formula; symmetry; system; method; result; experiment
PtRuCuAl; P42/mmc; on the lattice of PtAgCuAl; optPBE-vdW; DOS within ~0.2 eV of E_F 1.345 states/eV per atom; -
Ca₂S₃Y; P3̄m1; -; PBEsol+SOC; DOS within ~0.2 eV of E_F 0.215 states/eV per atom; -
Cu₃Ni; R3̄m; -; optB86b-vdW; "DOS within ~0.2 eV of E_F 0.499 states/eV per atom; mean Fermi velocity ⟨v_F⟩ 5.582 10⁵ m/s"; -
CuIrMg₂N₂; Pmmm; -; WC; DOS within ~0.2 eV of E_F 0.285 states/eV per atom; -
AgAl₂MgSr; Imm2; keeping the SrMgInAl₂ lattice; HISS; DOS within ~0.2 eV of E_F 0.413 states/eV per atom; -
GaLi₂; Cmcm; -; DFT (PBEsol); DOS within ~0.2 eV of E_F 0.237 states/eV per atom; -
Ir₂TaZr; Pm; -; hybrid DFT (HSE06); "DOS within ~0.2 eV of E_F 0.452 states/eV per atom; mean Fermi velocity ⟨v_F⟩ 4.763 10⁵ m/s"; -
ZnPd3; I4/mmm; -; r2SCAN+SOC; "DOS within ~0.2 eV of E_F 0.695 states/eV per atom; mean Fermi velocity ⟨v_F⟩ 2.934 10⁵ m/s"; -
MnSb2; I4/mcm; -; MS-B86bl; "DOS within ~0.2 eV of E_F 0.433 states/eV per atom; maximum atom-resolved spin moment 3.373 Bohr magnetons"; MnSb2 (Pnnm): ordered moment 2.7 μB (for Mn, 4 K, powder neutron diffraction)
Al₂In₃N₃Sb₂; R3m; -; r2SCAN+D3(BJ)-ATM+SOC; DOS within ~0.2 eV of E_F 0.168 states/eV per atom; -
ScPt2; I4/mmm; -; LDA (VWN); "DOS within ~0.2 eV of E_F 0.688 states/eV per atom; mean Fermi velocity ⟨v_F⟩ 3.334 10⁵ m/s"; -
Zr3S4Te2; P-3m1; -; N12; DOS within ~0.2 eV of E_F 0.280 states/eV per atom; -